First-principles data

When ordered Mn₂OI₁.₅Br₀.₅ in Amm2 is calculated with r²SCAN, the calculated smallest valence-to-conduction band separation at the same k-point is 1.75 eV.

When Na2AgCl3 in I4/mmm is calculated with HSE, the calculated smallest valence-to-conduction band separation at the same k-point is 5.30 eV.

We ran HSE on the cesium mercury telluride Cs₂Hg₃Te₄ in Ibam and found that its calculated smallest valence-to-conduction band separation at the same k-point is 2.00 eV.

We ran r²SCANh on CaIO₂Sb in Cmcm and found that its calculated smallest valence-to-conduction band separation at the same k-point is 4.13 eV, its D_calc is 5.20 g/cc and its E_hull (compound itself excluded from the hull) is -35 meV atom⁻¹.

When Tl2HgGeTe4 in I-42m is calculated with HSE, the calculated smallest valence-to-conduction band separation at the same k-point is 0.69 eV.

We ran r²SCAN+U on the barium chromium americium oxide Ba₂CrAmO₆ in Fm3̄m and found that its calculated smallest valence-to-conduction band separation at the same k-point is 0.98 eV.

When the thallium aluminum telluride TlAl₃Te₅ in P2₁ is calculated with HSE, the calculated smallest valence-to-conduction band separation at the same k-point is 1.65 eV.

When the cobalt iron gallium oxide CoFe₄GaO₈ in P2/m is calculated with r²SCAN+U, the calculated smallest valence-to-conduction band separation at the same k-point is 0.76 eV.

In experiments on GeO3Sr (Pm-3m), the smallest direct gap is 3.5 eV (cubic perovskite). We ran HSE on GeO₃Sr in Pm3̄m and found that its calculated smallest valence-to-conduction band separation at the same k-point is 2.73 eV.

We ran HSEsol on BrClHf in P2₁/m and found that its calculated smallest valence-to-conduction band separation at the same k-point is 1.15 eV, its D_calc is 6.48 g/cc and its E_hull (compound itself excluded from the hull) is 79 meV atom⁻¹.

When K2NiCoF6 in P4/mmm is calculated with GGA-PBE, the calculated smallest valence-to-conduction band separation at the same k-point is 0.71 eV.

We ran r²SCAN+rVV10 on the cesium protactinium selenide CsPaSe₃ in Cmcm and found that its calculated smallest valence-to-conduction band separation at the same k-point is 1.42 eV.

We ran HSEsol on LiNbI2Br4 in P1 and found that its calculated smallest valence-to-conduction band separation at the same k-point is 1.75 eV, its D_calc is 4.35 g/cc and its E_hull (compound itself excluded from the hull) is 49 meV atom⁻¹.

We ran r²SCAN on the strontium scandium thorium oxide SrSc₂ThO₆ in P4/nbm and found that its calculated smallest valence-to-conduction band separation at the same k-point is 4.71 eV.

When BaS (Fm-3m) is measured, the smallest direct gap is 3.94 eV (NaCl structure, 2 K, at X) and the density is 4.25 g/cm³. We ran r²SCANh on rock-salt BaS in Fm-3m and found that its calculated smallest valence-to-conduction band separation at the same k-point is 3.28 eV, its D_calc is 4.24 g/cc and its E_hull (compound itself excluded from the hull) is -339 meV atom⁻¹.

When Na₂RbS₄Sb in I4̄2m is calculated with HSE, the calculated smallest valence-to-conduction band separation at the same k-point is 3.52 eV.

As measured, La2S3 (γ, Th3P4-defect structure, I-43d) has an optical gap of 2.8 eV. We ran HSE on α-La₂S₃ and found that its calculated smallest valence-to-conduction band separation at the same k-point is 1.73 eV.

We ran HSE on BiBrPbTe₂ in Pnma and found that its calculated smallest valence-to-conduction band separation at the same k-point is 1.15 eV.

We ran HSE on the thallium cadmium fluoride TlCdF₃ in R3m and found that its calculated smallest valence-to-conduction band separation at the same k-point is 5.41 eV.

When sulvanite-type Cu₃TaTe₄ is calculated with HSEsol, the calculated smallest valence-to-conduction band separation at the same k-point is 2.27 eV, the calculated band gap including spin-orbit coupling is 1.63 eV, the D_calc is 7.09 g/cc and the E_hull (compound itself excluded from the hull) is -78 meV atom⁻¹.

When TlAlF6 in Imma is calculated with HSE, the calculated smallest valence-to-conduction band separation at the same k-point is 5.14 eV.

We ran HSE on Li2SiF6 in P-31m and found that its calculated smallest valence-to-conduction band separation at the same k-point is 11.26 eV.

Experiment gives As2Se3 (phase not stated) a smallest direct gap of 2.0 eV (single crystal, 300 K, optical absorption). When As₂Se₃ in C2 is calculated with HSE, the calculated smallest valence-to-conduction band separation at the same k-point is 1.47 eV.

We ran r²SCAN+U on the lithium titanium vanadium oxide Li₄Ti₂V₃O₉ in C2/m and found that its calculated smallest valence-to-conduction band separation at the same k-point is 0.46 eV.